- Si4GeC3 (P-43m, no. 215): r²SCAN V/N 12.6 Å3/atom
- δ′-niobium mononitride, (0001) plane strained biaxially by -2.4%: GGA-PBEsol V/N 10.1 Å3/atom [lab value: unstrained NbN (P63/mmc): volume 10.55 Å³/atom (diffraction)]
- half-Heusler MgNiSb: LDA V/N 17.5 Å3/atom
- Hf2CO (P-3m1, no. 164): r²SCAN V/N 12.2 Å3/atom
- NbRu2Al (Fm-3m, no. 225), external pressure of 12 GPa: r²SCAN V/N 14.1 Å3/atom [lab value: NbRu2Al (Fm-3m) at ambient pressure: volume 14.43 Å³/atom (diffraction)]
- cubic Laves phase LuAl2 (Fd-3m, no. 227): GGA-PBEsol V/N 18.8 Å3/atom
- smithsonite (zinc(II) carbonate), external pressure of 10 GPa: GGA-PBEsol V/N 8.7 Å3/atom [lab value: ZnCO3 (R-3c) at ambient pressure: volume 9.39 Å³/atom (diffraction)]
- InGaAlP3 (P3m1, no. 156): PET-OMAD-S+D3(BJ) (machine-learned potential) V/N 21.3 Å3/atom